Computed values

Formula & Symmetry & Case & Functional & Remark & Result & measured \\
\hline
CuAlS2 & P-4m2, no. 115 & - & GW (G₀W₀@HSE06) & - & computed minimum vertical band gap 2.852 eV & CuAlS2 (I-42d): band gap 3.49 eV (300 K, optical) \\
delafossite AgInO2 & R-3m, no. 166 & strained +2.4% in shear between [11-20] and [0001] & mBEEF & - & computed minimum vertical band gap 1.573 eV & unstrained AgInO2 (3-layer polytype, R-3m): smallest direct gap 3.0 eV (powder, diffuse reflectance) \\
Ca2HfTiO6 & I4/m, no. 87 & +2.4% strain along [100], no Poisson relaxation & HSE06 & - & computed minimum vertical band gap 4.489 eV; strain energy 5.453 meV/atom; uniaxial normal stress (compression negative) 6.462 GPa & - \\
Al5As3Se3 & Pmm2 & at 1 GPa & PBEsol & - & computed minimum vertical band gap 1.075 eV & - \\
RbScS2 & P63/mmc, no. 194 & in the CsScS2 lattice & PBEsol & - & computed minimum vertical band gap 2.238 eV & - \\
Na6H2ClF3 & Cm, no. 8 & - & r2SCAN+D3(BJ) & - & computed minimum vertical band gap 4.544 eV & - \\
scheelite-type YVO4 & I41/a, no. 88 & uniaxial [001] strain of -3% & WC & - & computed minimum vertical band gap 2.858 eV & unstrained YVO4 (zircon, I41/amd): band gap 3.8 eV (single crystal, optical absorption and reflectance) \\
Li2BaSiO4 & I-42m, no. 121 & under biaxial strain of +1% in the (100) plane & GW (G₀W₀@HSE06) & - & computed minimum vertical band gap 7.504 eV; median optical excitation energy 13.84 eV & - \\
Sn3Ge2Si7 & P3m1, no. 156 & under biaxial strain of +1% in the (11-20) plane & HSE06 & - & computed minimum vertical band gap 0.623 eV & - \\
scheelite-type CaMoO4 & - & at 2 gigapascals & HSE06 & - & computed minimum vertical band gap 5.033 eV & CaMoO4 (tetragonal scheelite, I41/a) at ambient pressure: band gap 4.5 eV (single crystal, optical absorption) \\
CsPdO6Cl & P312 & - & HSE06 & - & computed minimum vertical band gap 3.096 eV & - \\
Mo3S4Se2 & Cm, no. 8 & at 2 gigapascals & r2SCAN+D3(BJ) & - & computed minimum vertical band gap 1.226 eV & - \\
HfIn2F8 & C2/m, no. 12 & - & PBEsol & doubtful & computed minimum vertical band gap 3.313 eV & - \\
COTe & R3m, no. 160 & uniaxial [11-20] strain of +1% & r2SCAN+SOC & - & computed minimum vertical band gap 3.215 eV & - \\
Rb2TeBr2Cl2I2 & C2/m & -4.5% uniaxial strain along [010] & MN12-SX & - & computed minimum vertical band gap 2.642 eV; orientationally averaged effective hole mass (harmonic average) 1.480 m0 & - \\
Sr2Sc2O5 & P4/mmm, no. 123 & uniaxial [100] strain of -3% & DD-RSH-CAM & - & computed minimum vertical band gap 4.917 eV & - \\
chalcopyrite AgAlS2 & I-42d & - & PBEsol & - & computed minimum vertical band gap 1.831 eV & band gap 3.13 eV (chalcopyrite) \\
Mg2Hg3S4Se & Imm2, no. 44 & - & HSE06 & - & computed minimum vertical band gap 1.524 eV & - \\
TiMnPtAl & F-43m, no. 216 & - & HSE06 & - & computed minimum vertical band gap 1.732 eV & - \\
Cu2Bi2ZrO4SeS & Cmcm, no. 63 & - & HSE06 & - & computed minimum vertical band gap 1.587 eV & - \\
Li2CdGeSe3Te & Cm, no. 8 & - & PBEsol & - & computed minimum vertical band gap 0.995 eV & - \\
K4Ag3AuZr2S8 & C2, no. 5 & uniaxial [001] strain of +0.8% & PBE0-1/3 & - & computed minimum vertical band gap 3.880 eV & - \\
Sb2Se2Te & R-3m, no. 166 & uniaxial [0001] strain of -1% & B3LYP+SOC & - & computed minimum vertical band gap 0.921 eV & - \\
Ba3SrCu2O6 & C2 & - & HSE06 & - & computed minimum vertical band gap 0.502 eV & - \\